DFT results

Within DFT (PBE), Mg3Zn4O7 (space group R3m) (under biaxial strain of +2% in the (11-20) plane, other dimensions fixed) is found to have an effective mass of electrons of 0.23 m0.
TiPtSi2 (space group Pmn2_1) was studied in MACE-MPA-0 (machine-learned potential), where its volume equals 14.3 Å3/atom.
MgZnO2 (space group Pmm2) (P-4m2 order) was studied in SevenNet-l3i5 (machine-learned potential), where its volume equals 12.3 Å3/atom.
Within DFT (PBEsol), Mg6ZnO7 (space group R-3m) is found to have a theoretical energy gap of 3.48 eV.
cubic BaTiO3 (space group Pm-3m) (+3% uniaxial strain along [001]) was studied in DFT (PBEsol), where its density equals 6.041 g/cm3, its average nearest-neighbour interatomic distance equals 2.155 Å, its shortest Ba–X distance (X in the first shell) equals 2.795 Å, its distance from Ba to its farthest first-shell neighbor equals 2.848 Å and its ⟨ε⊥⟩ equals -0.723 %. As measured, unstrained BaTiO3 (cubic, Pm-3m) has a density of 6.02 g/cm³.
Within PET-OMAD-S (machine-learned potential), Si2GeSn (space group P3m1) (remark: without LO-TO splitting) is found to have a highest-frequency Γ mode without LO–TO splitting of 370 1/cm.
Within DFT (PBEsol), KLaSn2O6 (space group P4/mmm) (remark: doubtful) is found to have a harmonic mean of the directional hole effective masses of 2.031 m0.
Within DFT (PBEsol), NbV3Si3Ge (space group Pm) is found to have a density of 6.028 g/cm3, an average nearest-neighbour interatomic distance of 2.528 Å, a unit cell dimension a of 4.653 Å, a unit-cell edge length b of 3.043 Å, a c lattice constant of 7.834 Å and a lattice angle β of the conventional cell of 90.06 deg.
Within DFT (PBE), a sheet of WMoSe4 is found to have a theoretical energy gap of 1.47 eV.
Within PET-OMAD-S (machine-learned potential), rock-salt ScN (space group Fm-3m) is found to have a volume of 11.1 Å3/atom. As measured, it has a volume of 10.94 Å³/atom (diffraction).
CoAgAs4 (space group P2_1/c) was studied in SCAN, where its DOS within ~0.4 eV of EF equals 0.412 states/eV per atom.
HgZnSe2 (space group P3m1) was studied in DFT (PBE) (remark: doubtful), where its Hill shear modulus equals 17.16 GPa, its Young's modulus E in the Hill approximation equals 45.99 GPa, its C11 equals 67.46 GPa, its C12 equals 38.41 GPa, its C13 equals 31.81 GPa and its C33 equals 93.47 GPa.
Within DFT (PBE), K2SnBrClI4 (space group I4mm) is found to have a heat of formation of -1.09 eV per atom.
CuInSi2O6 (space group C2/c) was studied in DFT (PBEsol), where its volume equals 14.4 Å3/atom.
Within DFT (PBEsol), InScO3 (space group P6_3/mmc) (fixed InGaO3 cell) is found to have a theoretical energy gap of 2.98 eV.
Within rev-vdW-DF2, SiGe7 (space group Amm2) (remark: doubtful: it includes the strain energy of another functional's geometry) is found to have a heat of formation of 0.11 eV per atom.
Li2SnN2 (space group P-3m1) ([0001]–[1-100] shear strain: +1.12%) was studied in GW (G0W0@PBEsol), where its theoretical energy gap equals 2.97 eV.
Within CHGNet 0.3.0 (machine-learned potential), TiVO4 (space group Pmmm) (-1.5% biaxial strain in the (001) plane) is found to have a strain energy per atom of 6.152 meV per atom and an average in-plane stress (tensile positive) of -6.513 GPa.
MnNiF4 (space group Cmmm) (-0.8% axial strain in the [100] direction) was studied in PET-OMat-S (machine-learned potential), where its volume equals 12.5 Å3/atom.
NbMo2 (space group Fmmm) was studied in DFT (PBEsol) (remark: without LO-TO splitting), where its highest-frequency Γ mode without LO–TO splitting equals 238 1/cm.
CoNiO2 (space group P2/m) ((100) in-plane biaxial strain of +1.6%) was studied in DFT (PBE), where its largest atomic spin magnetic moment equals 2.415 Bohr magnetons, its strain energy per atom equals 3.214 meV per atom and its average in-plane stress (tensile positive) equals 3.685 GPa.
K2SnBr6 (space group P21/c) was studied in DFT (PBE), where its density equals 3.431 g/cm3, its average nearest-neighbour interatomic distance equals 2.822 Å, its unit cell dimension a equals 7.647 Å, its unit-cell edge length b equals 8.001 Å, its c lattice constant equals 13.09 Å and its lattice angle β of the conventional cell equals 125.2 deg. Experimentally, K2SnBr6 (P21/c) has a = 7.435, b = 7.437 Å (single crystal, single-crystal X-ray diffraction, on the paper's own axes). Experimentally, K2SnBr6 (phase not stated) has a density of 3.783 g/cm³.
Within DFT (PBE), CaMnSnO4 (space group Imma) (+3% axial strain in the [100] direction) is found to have a unit cell dimension a of 6.653 Å, a unit-cell edge length b of 6.527 Å, a c lattice constant of 9.160 Å, a density of 4.638 g/cm3, an average nearest-neighbour interatomic distance of 2.143 Å and a shortest Mn–X distance (X in the first shell) of 2.203 Å.
Within SevenNet-l3i5 (machine-learned potential), LuCoGa5 (space group P4/mmm) is found to have a volume of 17.0 Å3/atom.